{"formula": "Sn2Ta2O7", "sg": "#12", "xc": "DFT-LDA", "mean atomic volume [Å³ per atom]": 13, "expt.": "Sn2Ta2O7 (Fd-3m): volume = 13.08 Å³/atom (diffraction)"}